Calculated properties

1. Cs2TeN2 (R-3m): BEEF-vdW θD from the mean sound velocity 126.6 K
2. SnZrCl6 (R-3): SOGGA (remark: without LO-TO splitting) top zone-centre optical mode 322 cm-1
3. IrPb (Cmcm): PET-OMat-S (machine-learned potential) average volume per atom 21.7 Å³/atom; vs experiment: IrPb (P63/mmc): volume = 19.21 Å³/atom (diffraction)
4. Pb5Sn2S5Se2 (R3m): r2SCAN meta-GGA (remark: doubtful: the gap is so narrow that the bands may be inverted) hole effective mass mh* harmonically averaged over directions 0.116 m_0
5. ordered Hf0.25Zr0.75O2 (I-42m): DFT (PBEsol) average volume per atom 11.1 Å³/atom
6. Mg2NiN2 (C2/m): r2SCAN meta-GGA mean distance between the nickel site and the 3 closest atoms 1.854 Å
7. Cs2TeCl4IBr (I4mm): PBEsol+D3 calculated bandgap energy 1.64 eV
8. KRhSe2 (R-3m): MACE-MPA-0 (machine-learned potential) arithmetic mean of the Voigt and Reuss shear moduli 25.84 GPa, Hill-averaged Young's modulus 66.50 GPa, C11 103.8 GPa, C12 36.39 GPa, C13 31.33 GPa, C33 71.36 GPa
9. Na2AsInTe4 (P2/m): DFT (PBEsol) lowest ω_opt(Γ) (< 0 if imaginary) 36.58 cm-1
10. 3R-molybdenum(IV) selenide (R3m), under uniaxial strain of +1% in the [1-100] direction: DFT-LDA calculated bandgap energy 0.86 eV; vs experiment: MoSe2 (R3m): optical gap = 1.54 eV (nanostructure, 1 layer, photoluminescence)
11. CoSn4 (Ccce): HSE06 hybrid DFT DOS within ~0.2 eV of EF 0.257 states/eV per atom
12. TaZnBi (I4/mmm): r2SCAN+D3(BJ)+SOC average volume per atom 20.3 Å³/atom
13. CaPd3B (P4mm): r2SCAN meta-GGA (remark: without LO-TO splitting) top zone-centre optical mode 524 cm-1
14. Nb2H (C222): SOGGA calculated bandgap energy 0.00 eV
15. carborundum (SiC) (Pnnm), 9 GPa: DFT (PBEsol) average volume per atom 10.4 Å³/atom; vs experiment: SiC (R3m) at ambient pressure: volume = 10.34 Å³/atom (diffraction)
16. zincblende magnesium selenide, -1.5% isotropic strain within the (001) plane: DFT-LDA lowest ω_opt(Γ) (< 0 if imaginary) 280.5 cm-1, mean high-frequency relative permittivity 4.767, static refractive index n(0) averaged over directions 2.183, birefringence n∥ − n⊥ relative to the optic axis 0.005; vs experiment: unstrained MgSe (phase not stated): refractive index = 2.44 (at 589 nm); unstrained MgSe (rock-salt, Fm-3m): electronic permittivity = 5.95